Simulation summary

When monoclinic ordered RuAs1.5P0.5 (Pm) is calculated with PBEsol, the V/N is 16.0 Å³ per atom.
When trigonal ordered HgSe0.8Te0.2 (P3m1) (-1.5% uniaxial deformation along [0001], cell otherwise fixed) is calculated with Stillinger-Weber (force field), the strain energy per atom is 1.626 meV/atom and the longitudinal stress in uniaxial tension (+) or compression (−) is -1.196 GPa.
When orthorhombic Cu4Zn3 intermetallic (Immm) is calculated with HSE06, the DOS within ~0.2 eV of EF is 0.232 states/eV per atom.
Measurements on MnSi0.5Ge0.5 (alloy, B20 cubic chiral, P213) find a saturation moment per atom of 0.5 μB (high-field magnetization). When monoclinic ordered MnSi0.5Ge0.5 (P21) is calculated with HSEsol, the magnetic moment per atom is 1.19 Bohr magnetons per atom.
When hexagonal europium nickel copper arsenide (Eu2NiCuAs2) (P-6m2) is calculated with r2SCAN, the magnetic moment per atom is 2.26 Bohr magnetons per atom.
When rhombohedral Ca4Zn2Al intermetallic (R-3m) is calculated with AM05, the theoretical band gap is 0.00 eV.
We ran SevenNet-l3i5 (machine-learned potential) on orthorhombic CdPb3SSe3 (Imm2) (ordered Imm2 structure with 50% unlike-atom pairs) and found that its V/N is 28.6 Å³ per atom.
When Zr2GeSb3 (P-4m2) is calculated with PET-MAD-S 1.6 (machine-learned potential), the E_form is -0.64 eV per atom.
We ran MVS on Mg2Sc2Li (I4/mmm) (+2% biaxial strain in the (100) plane) (remark: doubtful: the average over energy may be far from the value at the Fermi level itself, and can even change the other way) and found that its DOS within ~0.2 eV of EF is 0.746 states/eV per atom.
We ran rev-vdW-DF2 on rhombohedral P (phosphorus) (R-3m) and found that its DOS within ~0.2 eV of EF is 0.144 states/eV per atom.
We ran r2SCAN on monoclinic ordered In0.6Al0.3Ga0.1P (Pm) and found that its harmonic mean of the directional hole effective masses is 0.257 m_e.
We ran DD-r2SCANH on Ba2LaNbO6 (C2/m) and found that its theoretical lowest direct bandgap is 5.363 eV.
When tetragonal FeCo8 intermetallic (I4/mmm) is calculated with rMS-RPBEl, the magnetic moment per atom is 1.84 Bohr magnetons per atom.
When rhombohedral CCl6Ga4O (R3m) is calculated with r2SCAN+D3(BJ), the E_form is -0.95 eV per atom.
We ran LDA on InAlTeSe2 (Cm) (remark: doubtful: it includes the strain energy of another functional's geometry) and found that its E_form is -0.49 eV per atom.
We ran PBEsol on hexagonal Co3Cu intermetallic (P-6m2) (biaxial ε∥ = -0.8%, (0001) plane) and found that its DOS within ~0.2 eV of EF is 0.984 states/eV per atom, its average vF is 2.778 10⁵ m/s, its spin polarization near the Fermi level is -65.61 %, its highest spin moment of any atom is 1.556 μ_B, its strain energy per atom is 2.091 meV/atom and its average in-plane stress (σxx + σyy)/2 (tensile > 0) is -3.914 GPa.